{"compound": "fluorite-type PtGa2", "space_group": "Fm-3m", "measured": "volume 17.21 Å³/atom (diffraction)", "method": "PET-OMAD-S (machine-learned potential)", "mean atomic volume [A^3/atom]": 17.3}